When tetragonal YCd<sub>4</sub>SbO<sub>4</sub> (#123) is calculated with PET-OMat-S (machine-learned potential), the bulk modulus is 75 GPa.
When trigonal CuZn<sub>3</sub>O<sub>4</sub> (#156) is calculated with MACE-MPA-0 (machine-learned potential), the bulk modulus is 128 GPa.
We ran PET-OMat-S (machine-learned potential) on orthorhombic InNi<sub>3</sub> (#47) and found that its bulk modulus is 151 GPa.
When monoclinic Sn<sub>3</sub>C<sub>2</sub>Ge (#8) is calculated with MACE-MPA-0 (machine-learned potential), the bulk modulus is 91 GPa.
When monoclinic SnSi<sub>7</sub> (#6) (with the lattice vectors of GeSi<sub>7</sub>) is calculated with PET-OMat-S (machine-learned potential), the bulk modulus is 100 GPa.
We ran MACE-MPA-0 (machine-learned potential) on monoclinic RuMn<sub>3</sub>O<sub>8</sub> (#6) (remark: not the ground state) and found that its bulk modulus is 89 GPa.
When tetragonal GeO<sub>2</sub> (#136) (with the lattice vectors of TiO<sub>2</sub>) is calculated with DFT (PBE), the bulk modulus is 110 GPa. In the lab, unstrained GeO2 (P42/mnm) shows a bulk modulus of 247 GPa (powder, diamond-anvil X-ray diffraction).
When α-SnO (P4/nmm) is calculated with rev-vdW-DF2, the bulk modulus is 39 GPa. In experiments on it, the bulk modulus is 35 GPa (powder, energy-dispersive X-ray diffraction under pressure).
When tetragonal Cd<sub>2</sub>ZnSe<sub>3</sub> (#119) is calculated with Stillinger-Weber (force field), the bulk modulus is 57 GPa.
When trigonal HfO<sub>2</sub> (#164) is calculated with PBE+D3(BJ), the bulk modulus is 69 GPa. Experiment gives HfO2 (PbCl2 type, Pnma) a bulk modulus of 340 GPa.
We ran PET-MAD-S 1.6 (machine-learned potential) on trigonal PtPdTe<sub>2</sub>Se<sub>2</sub> (#156) and found that its bulk modulus is 41 GPa.
When cubic CsCdCl3 (Pm-3m) is calculated with DFT (PBE), the bulk modulus is 30 GPa.
We ran Stillinger-Weber (force field) on monoclinic Hg<sub>3</sub>ZnS<sub>3</sub>Se (#6) and found that its bulk modulus is 69 GPa.
When B1 RbF is calculated with SevenNet-0 (machine-learned potential), the bulk modulus is 25 GPa. Experimentally, RbF (Fm-3m) has a bulk modulus of 27.7 GPa (295 K, average of room-temperature measurements in Landolt-Börnstein).
When fcc Cu is calculated with r2SCAN meta-GGA, the bulk modulus is 161 GPa. Measurements on it find a bulk modulus of 140 GPa (cold-drawn).
When L10 MnPt is calculated with PET-OMat-S (machine-learned potential) (remark: not the ground state), the bulk modulus is 142 GPa.